Computed values

* K6NbPSe8 [R3, no. 146]: r²SCAN calculated lowest direct band-gap energy E_dir 2.241 eV
* anatase O2Ti, uniaxially strained by -2% along [110]: GGA-PBEsol strain energy 2.427 meV/atom, uniaxial stress (tension positive) -3.332 GPa
* La2RuAlO6 [P4/mmm], at 3 GPa: GGA-PBE (remark: doubtful) maximum local spin moment 0.301 μB
* CdTe2Zn [R3m, no. 160], under biaxial strain of -2% in the (0001) plane: DFT-LDA hole effective mass (harmonic mean over directions) 0.170 m₀, strain energy 6.926 meV/atom, mean in-plane normal stress in the tension-positive convention -1.874 GPa
* LaRh2Ge2 [I4/mmm], at 8 GPa: r²SCAN density of states N(E) averaged over approximately E_F ± 0.2 eV 0.460 states/eV per atom
* CuTi [Amm2, no. 38], uniaxially strained by -3% along [100]: PET-OMAD-S (machine-learned potential) volume per atom 14 Å3/atom; vs measured: unstrained CuTi (P4/mmm): volume 14.08 Å³/atom (diffraction)
* Bi4Cl3P3 [Cm, no. 8]: GGA-PBE density of states N(E) averaged over approximately E_F ± 0.2 eV 0.257 states/eV per atom
* C3Si7 [Imm2, no. 44]: GFN1-xTB (tight binding) density of states N(E) averaged over approximately E_F ± 0.2 eV 0.259 states/eV per atom
* MoN2Nb [Cm, no. 8], under biaxial strain of +2% in the (001) plane: GGA-PBEsol largest Nb–ligand distance in the first coordination shell 2.249 Å, strain component in the direction normal to (001) -1.263 %
* AlGaP2 [Pmn2_1, no. 31], under biaxial strain of +1.5% in the (001) plane: GGA-PBE volume per atom 21 Å3/atom
* Br2CuHMg [P2/m, no. 10]: GGA-PBEsol ⟨d⟩ from the Cu site to its 8 NNs 3.089 Å
* AlBNP [P3m1, no. 156]: GGA-PBE (remark: without LO-TO splitting) highest optical phonon frequency at Γ 826 cm^-1
* O4SnTi [F-43m, no. 216]: GGA-PBEsol volume per atom 27 Å3/atom
* TiW [Pm-3m, no. 221], under biaxial strain of -0.5% in the (001) plane: PET-OMAD-S (machine-learned potential) strain energy 0.243 meV/atom, mean in-plane normal stress in the tension-positive convention -0.557 GPa
* O4Rh2Zn [Fd-3m, no. 227]: GGA-PBE (remark: without LO-TO splitting) highest optical phonon frequency at Γ 575 cm^-1
* LiS2O2Cl [Imm2]: r²SCAN+D3(BJ) hole effective mass (harmonic mean over directions) 1.487 m₀
* Ge2MoRu2Si4 [Cm, no. 8]: PET-OMAD-S (machine-learned potential) Hill shear modulus 74.27 GPa, aggregate Young's modulus Y (VRH) 193.1 GPa
* rocksalt NNb: GGA-PBE volume per atom 11 Å3/atom; vs measured: volume 10.57 Å³/atom (diffraction)
* AlTi [P-6m2, no. 187]: MACE-MPA-0 (machine-learned potential) lowest zone-centre optic mode frequency (negative when imaginary) 155.9 cm^-1
* AlRu2Ti [P4/mmm, no. 123]: DFT-LDA lowest zone-centre optic mode frequency (negative when imaginary) 159.8 cm^-1
* Al2SSe [P-6m2, no. 187]: DFT-LDA calculated E_gap 1.0 eV
* O6Pb2SnTi [Fm-3m, no. 225], uniaxially strained by +2% along [110]: PET-MAD-S 1.6 (machine-learned potential) volume per atom 13 Å3/atom
* Al2NiTa [I4/mmm, no. 139]: PET-OMat-S (machine-learned potential) lowest zone-centre optic mode frequency (negative when imaginary) 40.57 cm^-1
* GaLi2Pt [F-43m, no. 216], under biaxial strain of +3% in the (110) plane: GGA-PBEsol density of states N(E) averaged over approximately E_F ± 0.2 eV 0.346 states/eV per atom, mean Fermi velocity ⟨v_F⟩ 8.454 10⁵ m/s, strain energy 11.64 meV/atom, mean in-plane normal stress in the tension-positive convention 4.349 GPa
* TaMoSSe3 [P3m1]: r²SCAN+rVV10 density of states N(E) averaged over approximately E_F ± 0.2 eV 0.415 states/eV per atom
* GeSi7 [P-43m, no. 215], under biaxial strain of -0.75% in the (001) plane: DFT-LDA lowest zone-centre optic mode frequency (negative when imaginary) 108.7 cm^-1
* Ba2O6TiZr [P4/mmm, no. 123], +2% [001] uniaxial strain, lateral dimensions fixed: GGA-PBEsol strain energy 4.678 meV/atom, uniaxial stress (tension positive) 5.731 GPa
* As2Ga6PSb3 [P31m, no. 157]: SevenNet-l3i5 (machine-learned potential) lowest zone-centre optic mode frequency (negative when imaginary) 58.93 cm^-1
* TaTe4W, two-dimensional (2D) nanosheet, under an in-plane biaxial strain of +1%: MS2 density of states N(E) averaged over approximately E_F ± 0.2 eV 0.635 states/eV per atom, strain energy 1.897 meV/atom, avg. in-plane σ_2D (tension > 0) 0.879 N/m
* SrCaCd4As4 [C2/m]: BLYP (remark: doubtful: the gap is so narrow that the bands may be inverted) average electron effective mass 0.03 m₀
* Al2Ga2N3P [Pm, no. 6]: PET-MAD-S 1.6 (machine-learned potential) Hill shear modulus 87.29 GPa, aggregate Young's modulus Y (VRH) 221.6 GPa
* BaCaTi2O6 [I-42m]: GGA-PBEsol unit-cell edge length a 5.490 Å, unit-cell edge length c 7.870 Å, density 5.168 g/cc, mean nearest-neighbour (NN) spacing 2.088 Å, shortest O–neighbor distance in the first coordination shell 1.964 Å, largest O–ligand distance in the first coordination shell 1.968 Å